formula, space group, system, functional, remark, result, experiment
ordered Cd0.75Zn0.25S0.5Se0.5, "Pm, monoclinic", uniaxial [010] strain of +0.75%, HSE06@PBE, -, computed Eg (direct) 1.466 eV, -
SnPS3, -, isolated sheet, optB86b-vdW, -, electron affinity (EA) 4.35 eV, -
SnC, "P6_3mc, hexagonal", uniaxial [1-100] strain of -2.4%, PBEsol, -, average strain perpendicular to the loading direction 0.540 %, -
LaBiAl2O6, P4/nbm, -, vdW-DF-cx, -, orientationally averaged effective hole mass (harmonic average) 1.047 m0; ΔE vs. I-42m order 3.536 meV per atom, -
PdSe2, -, isolated sheet, PBEsol, -, electron affinity (EA) 4.02 eV, -
ordered Pd2Ge0.5Si0.5, "P-6m2, hexagonal", lattice fixed to that of Ni4GeSi, RPBE, -, computed band gap 0.00 eV, -
InGa2AlO6, R3, -, r²SCAN, -, softest optical mode frequency at q = 0 (negative if unstable) 153.6 cm-1, -
Mo2GaLiO8, "P-1, triclinic", -2.4% equibiaxial strain in (010), r²SCAN, doubtful: two programs disagree under PBEsol, cell parameter along the b axis 7.202 Å; unit cell dimension c 7.107 Å; relative change in the (010) interplanar spacing 2.073 %, "Mo2GaLiO8 (P-1): a = 6.723, b = 7.098, c = 7.258 Å (single crystal, 293 K, single-crystal diffraction, on the paper's own axes)"
SnTiBa2O6, "Fm-3m, cubic", at 6 GPa, MS2, -, computed Eg (direct) 3.614 eV, -
PdMoGe2, "P2_1, monoclinic", -, PBEsol, -, cell volume per atom 15.1 Å3/atom, -
hexagonal BN, -, "+1.5% [1-100] uniaxial strain, lateral dimensions fixed", rVV10, -, mean nearest-neighbor separation 1.462 Å; distance from boron to the closest atom in its first coordination shell 1.462 Å; distance from boron to the furthest atom in its first coordination sphere 1.473 Å, -
LiPdCu, Imma, -, LAK, -, cell volume per atom 16.0 Å3/atom, -
ZrSe2, P-3m1, -, HSE06, "doubtful: the step to a band edge, which was taken from another method's bands, may not hold here", computed band gap 0.65 eV, "band gap = 1.12 eV (single crystal, optical absorption)"
Co, "Fm-3m, cubic", FM ordering, TPSS, -, density of states at the Fermi level 1.099 states/eV per atom; average vF 3.849 10⁵ m/s; degree of spin polarisation around EF -75.56 %; largest local spin magnetic moment μ_spin 1.805 μB, "Co (cubic close-packed (fcc), nanocrystalline, Fm-3m): ordered moment = 1.8 μB (film, 21.6 nm, for Co, 300 K, SQUID magnetometry)"
NiRhRuCu, "F-43m, cubic", -, PET-OMat-S (machine-learned potential), -, softest optical mode frequency at q = 0 (negative if unstable) 154.4 cm-1, -
SrPbHf2O6, P4/mmm, -, MACE-MPA-0 (machine-learned potential), -, bulk modulus K 168 GPa, -